DFT results

* KAgO in I4/mmm: DFT (r2SCAN) calculated energy band gap 1.88 eV
* K$_{2}$NiO$_{2}$ in I4/mmm, -3.6% biaxial strain parallel to (001): HSE03 calculated energy band gap 3.13 eV
* InGaAlP$_{3}$ in P3m1: GW (G₀W₀@PBE) calculated energy band gap 1.85 eV
* GeSiO4 in Cc, -1.6% biaxial strain in the (001) plane: revPBE calculated energy band gap 4.10 eV
* PbF$_{4}$ in I4/mmm: PBE0 calculated energy band gap 4.55 eV
* YZrPt$_{2}$ in Amm2: DFT (PBEsol) calculated energy band gap 0.00 eV
* Cs$_{4}$TiSnCl$_{12}$ in P4/mmm: DFT (PBEsol) calculated energy band gap 2.32 eV
* InCu$_{3}$O$_{2}$ in P2, +3.6% equibiaxial strain in (001), other strain components zero: B3LYP calculated energy band gap 1.33 eV
* ScCl in R-3m: r²SCAN+D3(BJ) calculated energy band gap 0.00 eV
* ordered Ge$_{0.25}$Si$_{0.75}$O$_{2}$ in P3: revTPSS calculated energy band gap 4.98 eV
* ordered GaP$_{0.6}$As$_{0.4}$ in I-4m2, in the unit cell of In$_{5}$P$_{3}$As$_{2}$: B3LYP calculated energy band gap 0.35 eV; vs experiment: unstrained GaP0.6As0.4 (alloy, F-43m): band gap 2.1 eV (300 K)
* LuSnPBr in R3m: DFT (PBE) calculated energy band gap 0.00 eV
* L10 CuNi in P4/mmm, ε_[100] = +3%, uniaxial: DFT (PBEsol) calculated energy band gap 0.00 eV
* TiS2 in P-3m1, +1.5% biaxial strain in the (0001) plane: r²SCAN+rVV10 calculated energy band gap 0.00 eV; vs experiment: unstrained TiS2 (P-3m1): band gap 0.2 eV (approximate, degenerate semiconductor)
* BiSb$_{3}$Se$_{4}$Te$_{2}$ in Pm, -3% biaxial strain parallel to (001): TPSS calculated energy band gap 0.27 eV
* V2S3Se in P-6m2: PBE+D3(BJ) calculated energy band gap 0.00 eV
* TiNbCN in P4/mmm, on the lattice of ZrNbCN: DFT (PBEsol) calculated energy band gap 0.00 eV
* Zr3GeO8 in Cmmm, on the lattice of Sn3GeO8: HSE06@PBE calculated energy band gap 4.21 eV
* ordered Hf$_{0.5}$Ti$_{0.5}$S$_{2}$ in P-3m1, +2% equibiaxial strain in (0001), other strain components zero: GW (G₀W₀@PBE) calculated energy band gap 1.09 eV
* HgGeS$_{2}$, two-dimensional (2D) nanosheet: hybrid DFT (HSE06) calculated energy band gap 0.71 eV
* CaSnO$_{3}$ in Pm-3m, in the unit cell of PbSnO$_{3}$: GW (G₀W₀@PBEsol) calculated energy band gap 2.19 eV; vs experiment: unstrained CaSnO3 (Pnma): band gap 4.6 eV (powder, diffuse reflectance)
* rocksalt MgO, -2.4% equibiaxial strain in (001), other strain components zero: GW (G₀W₀@LDA) calculated energy band gap 7.74 eV; vs experiment: unstrained MgO (magnesia, Fm-3m): band gap 7.8 eV
* Al2SiO5 in Pnnm, +4.5% uniaxial strain along [001]: r²SCAN+rVV10 calculated energy band gap 5.23 eV; vs experiment: unstrained Al2SiO5 (andalusite, Pnnm): band gap 9.2 eV (300 K, normal-incidence specular reflectance)
* rhombohedral KNbO$_{3}$ in R3m: B3PW91 calculated energy band gap 3.97 eV